When Mg2PCl in P-6m2 is calculated with DFT (PBEsol), the lattice constant a is 4.480 Å and the lattice constant c is 5.162 Å.
When Cl1 Te1 Y1 in P6_3mc, no. 186 is calculated with r2SCAN meta-GGA, the lattice constant a is 4.259 Å, the lattice constant c is 12.51 Å, the density is 4.260 g/cm³, the mean distance to the nearest neighbour is 2.883 Å and the shortest distance between two atoms is 2.831 Å.
When sodalite-type MgO is calculated with DFT (PBE), the lattice constant a is 5.627 Å.
We ran DFT (PBE) on a substitutional N impurity at the S site in hexagonal ZnS (1 in 18) and found that its lattice constant a is 3.812 Å, its lattice constant c is 6.260 Å, its mean distance from the doped site to its 4 nearest neighbours is 1.983 Å and its change in volume per atom is -2.919 %.
When ordered Ga0.75Al0.25Sb in P3m1, no. 156 is calculated with r2SCAN meta-GGA, the lattice constant a is 4.334 Å and the lattice constant c is 14.28 Å.
When a sheet of TiSSe is calculated with DFT (PBE), the lattice constant a is 3.478 Å and the height between the outermost atoms is 2.960 Å.
We ran DFT (PBEsol) on a substitutional As impurity at the Si site in ordered MnSi0.75Ge0.25 in R3, no. 146 (8.33% As) and found that its lattice constant a is 6.377 Å, its lattice constant c is 7.882 Å, its mean distance from the doped site to its 13 nearest neighbours is 2.618 Å and its change in volume per atom is 0.634 %.
We ran r2SCAN meta-GGA on a substitutional Hg impurity at the Cd site in zinc-blende CdTe (1 in 16) and found that its lattice constant a is 6.564 Å, its mean distance from the doped site to its 4 nearest neighbours is 2.850 Å and its change in volume per atom is 0.047 %.
When a substitutional Al impurity at the Cu site in Cu1 O2 Sn1 in P4mm, no. 99 (1 in 8) is calculated with PBE+D3(BJ), the lattice constant a is 3.832 Å, the lattice constant c is 4.245 Å, the mean distance from the doped site to its 4 nearest neighbours is 1.837 Å and the change in volume per atom is 3.473 %.
When a substitutional In impurity at the Pb site (site 3 of 3) in O9 Pb3 Ti2 Zr1 in P4mm, no. 99 (1 in 6) is calculated with DFT (PBE), the lattice constant a is 3.896 Å, the lattice constant c is 14.28 Å, the mean distance from the doped site to its 4 nearest neighbours is 2.363 Å and the change in volume per atom is -0.008 %.
When TiSi2 (Fddd) is measured, a = 4.8, b = 8.27, c = 8.55 Å (quoted from Rosenkranz and Frommeyer, on the paper's own axes) and the density is 4.04 g/cm³ (C54). We ran DFT (PBEsol) on C54 TiSi2 and found that its lattice constant a is 4.764 Å, its lattice constant b is 8.180 Å, its lattice constant c is 8.523 Å, its density is 4.161 g/cm³, its mean distance to the nearest neighbour is 2.528 Å and its shortest distance between two atoms is 2.521 Å.
We ran PBE+D3(BJ) on a substitutional Sn impurity at the Pt site in 1T-PtSe2 in P-3m1, no. 164 (under +2.4% of biaxial strain in the (0001) plane, 1 in 9) and found that its lattice constant a is 3.862 Å, its lattice constant c is 4.799 Å, its mean distance from the doped site to its 6 nearest neighbours is 2.702 Å and its change in volume per atom is 2.646 %.